[GGA-PBEsol] Sn2Pb3S3Se2 [R3m, #160]: G_VRH = 32.25 GPa, VRH-averaged elastic modulus E = 81.54 GPa, elastic tensor component C11 = 98.32 GPa, elastic tensor component C12 = 29.66 GPa, elastic tensor component C13 = 44.82 GPa, elastic tensor component C33 = 83.17 GPa
[r²SCAN] NiCu3 [I4/mmm, #139]: ρλ perpendicular to the c-axis = 8.665 10⁻¹⁶ Ω m², c-axis resistivity scaling figure of merit (ρ0λ) = 7.473 10⁻¹⁶ Ω m²
[MACE-MPA-0 (machine-learned potential)] ditungsten carbide [Pnnm, #58]: atomic volume = 13 Å3/atom
[HSE12s] SnAg5 [R32, #155], +2.4% biaxial strain in the (10-10) plane: strain energy = 3.221 meV/atom, average in-plane stress (tensile positive) = 1.850 GPa
[HSE06+D3] gamma-nitrogen, at 2 GPa: computed smallest valence-to-conduction band gap at the same k-point = 8.942 eV; vs measured: N2 (Pa-3): optical gap 8.5 eV (film, 6 K, VUV absorption)
[r²SCAN] CaLaIn4 [Imm2], -2% uniaxial strain along [100]: lattice constant a = 4.718 Å, unit cell dimension b = 7.684 Å, unit-cell edge length c = 9.181 Å, density = 6.369 g/cm3, average nearest-neighbor distance = 3.067 Å, shortest Ca–neighbor distance in the first coordination shell = 3.405 Å
[SOGGA11] Ta3ZrSi4Te4 [I4mm, #107]: density of states within about 0.4 eV of the Fermi energy = 0.391 states/eV per atom
[r2SCAN+D4] Al6PAs5 [C222, #21]: direction-averaged hole mass mh (harmonic mean) = 0.282 m_0
[N12] AuPt7 [Fm-3m, #225]: atomic volume = 15 Å3/atom
[HSE] Ga2InN2As [P3m1, #156], at 5 GPa: computed band gap = 0.0 eV
[GGA-PBEsol] Mg3GeC2N6 [C2/m, #12]: relative permittivity εr (electronic contribution, averaged over directions) = 4.139, directionally averaged long-wavelength refractive index = 2.034
[r²SCAN] InGeGaTe3 [I4mm, #107], +1% biaxial strain in the (100) plane: atomic volume = 29 Å3/atom
[LAK] AlGa2Tl2Sb5 [R3m, #160]: computed band gap = 0.0 eV
[r2SCAN+D3(BJ)] HgPbSe2 [P3m1, #156] (remark: doubtful: it includes the strain energy of another functional's geometry): formation energy = -0.3 eV per atom
[DFT-LDA] V2Se5 [C2/c, #15]: total magnetic moment per atom = 0.1 μB/atom
[LAK] Ag2CaGeS4 [I222, #23] (remark: doubtful: it includes the strain energy of another functional's geometry): formation energy = -0.9 eV per atom
[MACE-MPA-0 (machine-learned potential)] HgMgS2 [C2/m, #12] (remark: without LO-TO splitting): highest Γ-point phonon frequency = 348 cm⁻¹
[PET-OMAD-S (machine-learned potential)] BiInHgSe [R3m, #160] (remark: without LO-TO splitting): highest Γ-point phonon frequency = 184 cm⁻¹
[HSE] InPt2Mg [I4/mmm, #139]: atomic volume = 16 Å3/atom
[PET-MAD-S 1.6 (machine-learned potential)] Sn2WZrS8 [C2/m, #12]: formation energy = -0.8 eV per atom
[HSE] PtCu5 [P2/m]: atomic volume = 13 Å3/atom
[DD-RSH-CAM] Ac2CdO4 [I4/mmm, #139]: computed band gap = 3.1 eV
[r2SCAN+D3(BJ)-ATM] Bi2STeCl2 [P3m1, #156]: formation energy = -0.7 eV per atom
[rMS-RPBEl] CdNi2Ba [R-3m, #166]: atomic volume = 23 Å3/atom